Simulation summary

Sr2N2S in C2/c, #15, using the Ca2N2S cell parameters by vdW-DF2 => electronic density of states near the Fermi level (within about 0.4 eV) 0.546 states/eV per atom
RaCr2Bi2 in I4/mmm, +2% biaxial strain in the (110) plane by DFT-r2SCAN => electronic density of states near the Fermi level (within about 0.2 eV) 0.515 states/eV per atom, maximum site-projected spin moment 3.989 Bohr magnetons, ΔE vs. the undeformed cell 4.075 meV per atom, average in-plane stress (tensile positive) 1.058 GPa
InRh2Np2 in P4/mbm, #127 by DFT-r2SCAN => volume per atom 21.1 Å³/atom
CuAuSr2P2 in P-6m2, #187 by DFT-PBEsol => C33 93.69 GPa, C44 38.38 GPa, Poisson's ratio (Voigt–Reuss–Hill average) 0.255, polycrystalline longitudinal elastic wave velocity vl 4.505 km/s, transverse acoustic velocity vT in polycrystalline form 2.582 km/s, Debye temperature from elastic wave velocities 307.7 K
Sn2MgSb2 in R-3m, #166 by PET-MAD-S 1.6 (machine-learned potential) => polycrystalline shear modulus in the Voigt-Reuss-Hill approximation 23.22 GPa, isotropic Young's modulus in the Voigt–Reuss–Hill (VRH) scheme 58.77 GPa, C11 81.54 GPa, C12 25.57 GPa, C13 27.88 GPa, C33 55.79 GPa
ordered Cd0.5Zn0.5S in P-4m2, #115, -0.8% equibiaxial strain in (110) by PET-OMat-S (machine-learned potential) => ΔE vs. the undeformed cell 0.672 meV per atom, average in-plane stress (tensile positive) -0.572 GPa
silicon(IV) oxide (SiO2) in P6_322, #182 by SevenNet-l3i5 (machine-learned potential) => volume per atom 16.3 Å³/atom [expt.: SiO2 (P3221): volume = 12.58 Å³/atom (298 K, diffraction)]
ZrNiSi3 in Cmmm by DFT-r2SCAN => volume per atom 14.9 Å³/atom
ZrTeFI in Pm by r²SCAN+D3(BJ) => volume per atom 25.2 Å³/atom
Pt2VHfSe8 in P2/m, #10, magnetic ordering: ferromagnetic by HSE06+D3(BJ) => calculated band gap Eg 0.00 eV
dicobalt triselenide (Co2Se3) in P2_1/m, #11, +0.5% strain applied along the [001] axis by DFT-PBEsol => electronic density of states near the Fermi level (within about 0.2 eV) 0.686 states/eV per atom, ΔE vs. the undeformed cell 0.106 meV per atom, σ (uniaxial, tension positive) 0.426 GPa
PtTa2 in I4/mcm, #140 by DFT-PBEsol => calculated band gap Eg 0.00 eV
FeLuNO in P4/mmm, #123, 90° spin spiral by AM05 => electronic density of states near the Fermi level (within about 0.4 eV) 0.603 states/eV per atom, maximum site-projected spin moment 3.325 Bohr magnetons, energy referenced to the calculation started from parallel spins -12.76 meV per Fe atom
Au2Ag3Pd5Mg2 in Cm, #8, pressurized to 5 GPa by DFT-r2SCAN => electronic density of states near the Fermi level (within about 0.4 eV) 0.327 states/eV per atom
HfYGe in I4/mmm, #139 by DFT-PBEsol => electronic density of states near the Fermi level (within about 0.2 eV) 1.258 states/eV per atom
Pb2CaBa3O9 in P-3m1, #164 by DFT-r2SCAN => ρ 6.896 g/cc, average nearest-neighbor distance 2.312 Å, lattice parameter a 6.106 Å, lattice constant c 7.536 Å, average of the 6 shortest interatomic distances from the Pb site 2.131 Å
ZnHg2Mg2Te5 in R3m, #160 by DFT-PBEsol => volume per atom 26.0 Å³/atom
cubic sodium metaniobate, pressurized to 2 GPa by WC (remark: doubtful) => harmonic mean of the directional hole effective masses 1.587 mₑ
Co6MoTi in I4/mmm, #139 by GAM => electronic density of states near the Fermi level (within about 0.4 eV) 1.238 states/eV per atom
In2Ca3As4 in C2/m, #12 by DFT-HSE06 (remark: doubtful) => electron band mass 0.10 mₑ
SrNaSb in P6_3/mmc, #194, uniaxial strain ∥ [1-100]: +1%, transverse dimensions constant by DFT-HSE06 => average nearest-neighbor distance 3.336 Å, shortest Sb–neighbor distance in the first coordination shell 3.278 Å, largest Sb–ligand distance in the first coordination shell 3.738 Å
Zr2NbWS8 in Imm2 by r²SCAN+D3(BJ) => enthalpy of formation -1.34 eV per atom
Cu3Ag7 in C2/m, #12 by EAM (force field) => polycrystalline shear modulus in the Voigt-Reuss-Hill approximation 30.20 GPa, isotropic Young's modulus in the Voigt–Reuss–Hill (VRH) scheme 83.33 GPa, Poisson's ratio (Voigt–Reuss–Hill average) 0.380, polycrystalline longitudinal elastic wave velocity vl 3.920 km/s, transverse acoustic velocity vT in polycrystalline form 1.728 km/s, Debye temperature from elastic wave velocities 232.8 K
C6H6F8O6 in C2/c, #15, pressurized to 2 GPa by HSE06+D3(BJ) => calculated band gap Eg 6.48 eV